{"compound": "PbO", "space_group": "Pnma", "method": "DFT (r2SCAN)", "volume [Å³ per atom]": 20.1, "measured": "PbO (P4/nmm): volume 19.88 Å³/atom (300 K, diffraction)"}
{"compound": "Cu6Ge", "space_group": "R-3", "method": "DFT (r2SCAN)", "E_form [eV per atom]": 0.01}
{"compound": "Ti-W compound TiW₃", "space_group": "Immm", "system": "(012) face", "method": "DFT (r2SCAN)", "E_surf [J m⁻²]": 3.51}
{"compound": "BaSr₅V₂O₈(AsO₄)₂(010) slab", "space_group": "P1̄", "method": "band alignment (HSE06, as a correction to r2SCAN)", "remark": "about 2.4 eV less on a face of like energy", "HSE06 conduction band offset relative to GaN [eV]": 3.00}
{"compound": "Ti-Cu-Au compound Ti₄CuAu₃", "space_group": "Amm2", "method": "DFT (r2SCAN)", "volume [Å³ per atom]": 16.3}
{"compound": "La-Ru-Ir compound La₂RuIr₅", "space_group": "P3̄m1", "system": "(101̄0) face", "method": "r2SCAN+rVV10", "E_vac − EF [eV]": 3.58}
{"compound": "ZrTaO₃F₃", "space_group": "Pnma", "method": "DFT (r2SCAN)", "net spin moment [μ_B/atom]": 0.00}
{"compound": "Cs6Ag3Ta2SbTe12", "space_group": "Fddd", "method": "r2SCANh", "computed band gap in the presence of spin-orbit coupling [eV]": 1.03, "mass density [g/cm3]": 5.10, "decomposition energy (negative if stable) [meV atom⁻¹]": -1}